## Ru2RhPt (space group P2/m)
DFT (PBEsol) results
E_f: 0.1 eV per atom

## tetragonal Ag2MgGeS4 (space group P-42m)
PET-OMat-S (machine-learned potential) results
lowest ω_opt(Γ) (< 0 if imaginary): 30.36 cm⁻¹

## rhombohedral Ba2STe (space group R-3m)
DFT (PBEsol) results
calculated minimum direct energy gap: 1.755 eV

## monoclinic PtSnS2TeSe (space group C2/m), -2.4% uniaxial strain along [010]
rVV10 results
lowest ω_opt(Γ) (< 0 if imaginary): 60.32 cm⁻¹

## rhombohedral ScFBrI (space group R3m)
HSE06+D3 results
calculated energy gap: 2.7 eV

## cubic FeGe (iron germanide) (space group Pm-3m)
HSE06 hybrid DFT results
mean atomic volume: 11 Å^3/atom
lab value: FeGe (P213): volume 12.89 Å³/atom (diffraction)

## hexagonal AgCu3 (space group P-6m2)
HSE06 hybrid DFT results
lowest ω_opt(Γ) (< 0 if imaginary): 53.90 cm⁻¹

## triclinic GaPOSe3 (space group P1)
r2SCAN meta-GGA results
crystallographic density D_x: 4.025 g/cm^3
average nearest-neighbor distance ⟨d_NN⟩: 1.943 Å
cell length a: 5.494 Å
b-axis length: 5.872 Å
unit cell dimension c: 5.920 Å
mean bond length at the Se site for 2-fold coordination: 2.311 Å

## tetragonal AgScTe2 (space group P-42_1m)
PET-OMAD-S (machine-learned potential) results
arithmetic mean of the Voigt and Reuss shear moduli: 26.13 GPa
Young's modulus E in the Hill approximation: 66.97 GPa
c11: 77.42 GPa
c12: 35.56 GPa
c13: 42.77 GPa
c33: 63.66 GPa

## orthorhombic PtPdBa2Ge6 (space group Amm2)
r2SCAN meta-GGA results
elastic Debye temperature θ_D: 278.8 K

## orthorhombic GaAlFe6Ge4 (space group Immm)
HISS results
DOS within ~0.4 eV of E_F: 0.306 states/eV per atom
spin polarisation in the vicinity of the Fermi level: -1.40 %
largest local spin magnetic moment μ_spin: 2.878 μB

## MgZn5S3Se3 (space group P3m1), +1.2% biaxial strain in the (0001) plane
r2SCAN meta-GGA results
mean atomic volume: 22 Å^3/atom